Compound  Symmetry  Case  Functional  Remark  Highest Γ-point phonon frequency [cm⁻¹]  measured
GaAl2N2As  P21  -  PET-OMAD-S (machine-learned potential)  without LO-TO splitting  650  -
AlIr2SiSr2  P4mm  -4.5% equibiaxial strain in (001), other strain components zero  MACE-MPA-0 (machine-learned potential)  without LO-TO splitting  311  -
LaLuO2  R-3m  -  GGA-PBEsol  without LO-TO splitting  437  -
CsKS  P42/mmc  -  GGA-PBEsol  without LO-TO splitting  177  -
Be5CdTe6  P31m  -  GGA-PBEsol  without LO-TO splitting  489  -
Cu2ZnSnS4  I-4  +1.2% biaxial strain in the (001) plane  GGA-PBEsol  without LO-TO splitting  334  unstrained Cu2ZnSnS4 (I-4): highest zone-centre phonon 352 cm⁻¹ (single crystal, polarised Raman scattering)
Au2Mg2P4Sr3  P-3m1  -  GGA-PBEsol  without LO-TO splitting  328  -
FeSi  Pm-3m  at 3 GPa  PET-OMAD-S (machine-learned potential)  without LO-TO splitting  334  FeSi (cubic B20, P213) at ambient pressure: highest zone-centre phonon 436 cm⁻¹ (Raman scattering)
Al2Ru3W  P4/mmm  +2% equibiaxial strain in (100), other strain components zero  PET-OMat-S (machine-learned potential)  without LO-TO splitting  330  -
AsIn4PSb2  Pmm2  +0.5% (001) biaxial strain  GGA-PBEsol  without LO-TO splitting  277  -
SnTi2Zn  I-4m2  -  optPBE-vdW  without LO-TO splitting  262  -
SnMgSSe  P-4m2  -  GGA-PBEsol  without LO-TO splitting  306  -
AgI6LiPb2  R3  -  GGA-PBEsol  without LO-TO splitting  193  -
Na2RbSe4Ta  I-42m  2 GPa  r²SCAN  without LO-TO splitting  281  -
GaGeKS4  I-4  with the lattice vectors of KGaSnS4  GGA-PBEsol  without LO-TO splitting  364  -
Bi2GaIn2P  P3m1  -  PET-OMat-S (machine-learned potential)  without LO-TO splitting  277  -
Li5Mn  Cmmm  with the lattice vectors of MnPt5  GGA-PBEsol  without LO-TO splitting  464  -
Al5Ge  Cmmm  -  MACE-MPA-0 (machine-learned potential)  without LO-TO splitting  245  -
Co2Fe3  C2/m  +1.2% (001) biaxial strain  r²SCAN  without LO-TO splitting  288  -
AlAsInSb  P222_1  -  DFT-LDA  without LO-TO splitting  330  -
Ti3MoN2  Imma  -  MACE-MPA-0 (machine-learned potential)  without LO-TO splitting  566  -
AsGa2In3P4  Imm2  -1% (001) biaxial strain  SevenNet-0 (machine-learned potential)  without LO-TO splitting  326  -
AsAuS2  Pm  -  r2SCAN+D3(BJ)  without LO-TO splitting  432  -
MgN4SrTi2  P4mm  -  GGA-PBEsol  without LO-TO splitting  837  -
HgSTe4Zn4  I-4  -  PBE0-1/3  without LO-TO splitting  280  -
Ge5Sn3  Amm2  -  r²SCAN  without LO-TO splitting  247  -
γ-InSe  R3m  -3% uniaxial strain along [1-100]  HSE06+D3  without LO-TO splitting  235  unstrained InSe (gamma (layered), R3m): highest zone-centre phonon 227 cm⁻¹ (Raman)
Cd4SnSSe4  R3m  on the lattice of Pb4SnSSe4  GGA-PBEsol  without LO-TO splitting  200  -
Al3Ga2PSb4  R3m  [0001], [11-20] shear strain component = +3%  MACE-MPA-0 (machine-learned potential)  without LO-TO splitting  385  -
GaInS2  R3m  +0.5% [0001] uniaxial strain  r2SCAN+D3(BJ)  without LO-TO splitting  340  -
CdAlSiN3  P21  +3% biaxial strain in the (100) plane  r²SCAN  without LO-TO splitting  871  -
CaMgRb2Sb2  P-4m2  -  GGA-PBEsol  without LO-TO splitting  219  -